Calculated properties

With HSE, we obtain for MgHfIrAl intermetallic (#216) (remark: without LO-TO splitting) a maximum zone-center phonon frequency (no LO-TO splitting) of 344 cm-1. With GGA-PBEsol, we obtain for Ag2ZnCl4 (I-4) a c33 of 12.42 GPa, a c44 of 4.11 GPa, a ν_VRH of 0.351, a longitudinal sound velocity vl (polycrystalline) of 2.127 km s⁻¹, a vt (polycrystal) of 1.018 km s⁻¹ and a Debye characteristic temperature from elastic data of 116.8 K. Calculations on Ta2CrIr intermetallic (#123) (at 8 GPa) with r²SCAN yield a (V − V0)/V0 of -2.897 %. With HSE, we obtain for TiIrRhPt intermetallic (#47) (-1.5% uniaxial strain along [100]) a calculated energy gap of 0.0 eV. With GGA-PBEsol, we obtain for the tantalum tungsten arsenide TaWAs2 (#44) a mean atomic volume of 16 Å^3/atom. With DD-r²SCANH, we obtain for Sn4Se5S3 (#8) a calculated energy gap of 1.4 eV. With AM05, we obtain for CoRh2Ir intermetallic (#119) (remark: doubtful: it includes the strain energy of another functional's geometry) an E_f of 0.0 eV atom⁻¹. With r²SCAN, we obtain for In5P2As3 (#8) an electron effective mass m* of 0.03 mₑ. With TM, we obtain for the zirconium nickel silicide ZrNi2Si2 (#139) (+1.2% biaxial strain in the (001) plane) a mean atomic volume of 14 Å^3/atom. When unstrained ZrNi2Si2 (I4/mmm) is measured, the volume is 13.61 Å³/atom (diffraction). With HISS, we obtain for Sn3Ge4C (#156) (at 1.5 GPa) a mean atomic volume of 23 Å^3/atom. With DD-r²SCANH, we obtain for the indium aluminum phosphide In3AlP4 (#160) a calculated energy gap of 2.0 eV. In experiments on In3AlP4 (alloy, P63mc), the band gap is 2.05 eV (nanostructure, 300 K, cathodoluminescence). Calculations on B4P3N (Imm2) with DFT-LDA yield a mean atomic volume of 14 Å^3/atom.